Computed values

| compound | symmetry | system | functional | remark | result | observed |
|---|---|---|---|---|---|---|
| Pd4Cu3Ga2 | - | thin film exposing the (10-10) face, ~7 Å thick, indexed on the ordered crystal's axes | HSE06 | - | density of states within about 0.2 eV of the Fermi level 0.258 states/eV per atom | - |
| RhPt2Al4 | C2/m | - | r2SCAN | - | lattice constant a 7.305 Å; lattice constant b 4.217 Å; lattice constant c 7.273 Å; density 9.453 g/cm³; mean distance to the nearest neighbour 2.538 Å; mean distance from Rh to its 14 nearest neighbours 2.768 Å | - |
| Ti2V3C4 | C2/m, no. 12 | - | LDA | - | density of states within about 0.4 eV of the Fermi level 0.427 states/eV per atom | - |
| Ta3Mo | P21/m | (010) surface, 9.2 Å film | PBEsol+DMFT | - | largest lasting moment of a d shell in the paramagnet 0.078 μB; largest instantaneous moment of a d shell 1.758 μB; mass enhancement of the quasiparticles 1.023 | - |
| (110) ZrTi2Fe3 surface | P4/mmm, no. 123 | 8.4 Å slab | PBEsol | - | mean distance to the nearest neighbour 2.472 Å; distance between the film's outermost nuclei 6.873 Å; shortest distance between two atoms 2.405 Å | - |
| H4NI phase III | - | 2D form, 2-layer | HSE06+D3 | - | cleavage energy 0.3 J/m² | - |
| La8Pt4Pd12Al15Ni | I-4m2, no. 119 | - | r2SCAN | - | lattice constant a 8.743 Å; lattice constant c 20.45 Å | - |
| (001) In5Sn2 surface | C2/m, no. 12 | 14.7 Å slab | PBEsol | - | surface energy 0.5 J/m² | - |
| delafossite ScCuO2 | R-3m, no. 166 | - | HSE06 | - | computed widest gap near the Fermi level 3.632 eV; computed gap between filled and empty levels 3.632 eV | optical gap 3.88 eV (3-layer polytype, powder, UV-vis absorption spectra) |
| BaAu2SiS2Se2 | P21212, no. 18 | - | r2SCAN | - | hole mass (harmonic mean over directions) 0.495 m_e; median energy of the optical transitions 5.552 eV | - |
| ZrNbGa | P4/nmm | - | r2SCAN+D3(BJ)-ATM+SOC | - | density of states within about 0.4 eV of the Fermi level 0.758 states/eV per atom | - |
| KCuS | P63/mmc, no. 194 | neutral Cu_S defect, 24-atom simulation cell, with respect to the elemental phases | LDA | doubtful: it includes the strain energy of another functional's geometry | defect formation energy 4.5 eV | - |